AM05 run on ScHfCuZn in P4mm (remark: doubtful) finished: average vF = 1.944 10⁵ m/s
HISS run on TaNbFe intermetallic in Imma, No. 74 finished: density of states N(E) averaged over approximately EF ± 0.2 eV = 0.440 states/eV per atom
TASK run on Mg2La4SrBaO10 in I422, No. 97 finished: calculated energy band gap = 4.88 eV
DFT (LDA) run on Ag2BaSiSe4 in I-42m, No. 121, under biaxial strain of +1.5% in the (001) plane, other dimensions fixed finished: strain energy = 5.115 meV/atom, average of the two in-plane principal stresses (tension taken as positive) = 2.194 GPa
PET-OMat-S (machine-learned potential) run on ordered GeS0.4Te0.6 in Cm, No. 8 finished: incompressibility = 31 GPa
DFT (PBEsol) run on CdS in Pmmn finished: V/N = 27.1 Å3/atom [measured: CdS (F-43m): volume 24.81 Å³/atom (diffraction)]
DFT (PBEsol) run on BaAlIn3 intermetallic in I4mm, No. 107 (remark: without LO-TO splitting) finished: highest optical phonon frequency at Γ = 285 cm⁻¹
DFT (PBEsol) run on ZnCdC2N4 in R-3m, 1 + 1 superlattice finished: C44 = 10.05 GPa, ν (Hill average) = 0.399, speed of sound (longitudinal, polycrystalline) = 5.545 km s⁻¹, transverse acoustic velocity vT in polycrystalline form = 2.273 km s⁻¹, Debye temperature (elastic) = 336.6 K
DFT (PBEsol) run on RbLaSTe in R3m finished: C13 = 20.55 GPa, C33 = 49.93 GPa, C44 = 19.13 GPa, ν (Hill average) = 0.263, speed of sound (longitudinal, polycrystalline) = 3.523 km s⁻¹, transverse acoustic velocity vT in polycrystalline form = 1.998 km s⁻¹
DFT (PBEsol) run on LiCrBr4 in I-4 finished: ΔHf = -0.94 eV/atom
DFT (PBEsol) run on Sn2Pb5Si in P3m1 finished: ΔHf = 0.32 eV/atom
PBEsol+SOC run on MoKCs2Br3F3 in Fmm2, No. 42 finished: net magnetization = 0.30 μB/atom
DFT (PBEsol) run on NaLuO2 (sodium lutetium oxide) in P63/mmc, No. 194, under uniaxial strain of +2% in the [1-100] direction finished: ε(0) = 15.7
DFT (PBEsol) run on Ca2Pt5AuAl4 intermetallic in Cmmm, No. 65, under uniaxial strain of -0.75% in the [001] direction finished: longest Au–neighbour distance in the first coordination sphere = 2.798 Å, ⟨ε⊥⟩ = 0.231 %
DFT (LDA) run on Sr3PdAs4 (strontium palladium arsenide) in Immm, No. 71 (remark: doubtful: it includes the strain energy of another functional's geometry) finished: ΔHf = -0.91 eV/atom
DFT (PBEsol) run on FeCuB2 (iron copper boride) in Imm2, No. 44 finished: lowest ω_opt(Γ) (< 0 if imaginary) = 155.9 cm⁻¹